Computed values

zinc chloride (space group Pna2_1) by PBE0@PBE → theoretical Eg^dir 6.417 eV
W2MoSi6 (space group C222), +1% isotropic strain within the (001) plane by HSE06 → theoretical Eg^dir 0.856 eV
SnSiO4 (space group Cc), -1% strain applied along the [100] axis by r2SCAN → theoretical Eg^dir 3.481 eV
cubic SrZrO3 (space group Pm-3m) by GW (G0W0 from LDA) → theoretical Eg^dir 5.580 eV
In2O3 (space group R-3c), on the lattice of Ti2O3 by HSE03 → theoretical Eg^dir 4.035 eV; vs lab value: unstrained In2O3 (Ia-3): band gap 2.95 eV (ceramic, diffuse reflectance)
copper(I) chloride, two-dimensional crystal by PBEsol → theoretical Eg^dir 1.465 eV
Al4PAs2Sb (space group Pmm2) by PBE0@PBE → theoretical Eg^dir 2.145 eV
InGaO3 (space group R32) by HSE06@PBE → theoretical Eg^dir 3.357 eV; vs lab value: InGaO3 (β-Ga2O3 type, C2/m): band gap 3.3 eV (approximate)
alpha-quartz germanium dioxide, +2% isotropic strain within the (0001) plane by HSE06@PBE → theoretical Eg^dir 5.330 eV; vs lab value: unstrained GeO2 (hexagonal, quartz type, P3121): band gap 6.6 eV
scheelite-type NaO4I (space group I4_1/a) by PBE0@PBE → theoretical Eg^dir 4.702 eV
Sr2ZrSnO6 (space group P4/mmm), at 8 GPa by LDA → theoretical Eg^dir 3.621 eV
zinc thiogallate (space group P-42m) by r2SCAN+D3(BJ) → theoretical Eg^dir 2.607 eV
CaTiO3 (space group R3m) by GW (G0W0 from PBE) → theoretical Eg^dir 4.720 eV; vs lab value: CaTiO3 (orthorhombic perovskite, Pnma): smallest direct gap 3.5 eV (Gamma-Gamma, approximate)
Mg3Se2S (space group Imm2) by PBE → theoretical Eg^dir 2.668 eV
In4P3As (space group R3m), +1.12% shear strain between [1-100] and [0001] by PBE+D3 → theoretical Eg^dir 0.429 eV
titanium orthosilicate (space group Cmmm), +2% [001] uniaxial strain, lateral dimensions fixed by GW (G0W0 from PBE) → theoretical Eg^dir 2.654 eV
CsSbP2O8 (space group P-3), +0.8% strain applied along the [0001] axis by r2SCAN → theoretical Eg^dir 3.880 eV
MgCdZn6O8 (space group Cm) by r2SCAN+D3(BJ)-ATM → theoretical Eg^dir 1.308 eV
K2BiAsSnS6 (space group P3), +1% biaxial strain in the (0001) plane by HSE06@PBE → theoretical Eg^dir 2.166 eV
hafnium titanate (space group Pc), -1.6% isotropic strain within the (001) plane by HSE06 → theoretical Eg^dir 4.777 eV
InGaAl2O6 (space group R3), -1.2% isotropic strain within the (0001) plane by LDA → theoretical Eg^dir 3.441 eV
Tl2CdSnTe4 (space group I-42m) by PBE0@PBE → theoretical Eg^dir 1.664 eV
Mg3Pb5S7Se (space group R3m), -0.8% isotropic strain within the (0001) plane by PBE0 → theoretical Eg^dir 1.802 eV
zirconia (space group Pca2_1) by LDA → theoretical Eg^dir 3.906 eV; vs lab value: ZrO2 (monoclinic, P21/c): smallest direct gap 5.3 eV (electron energy loss spectroscopy)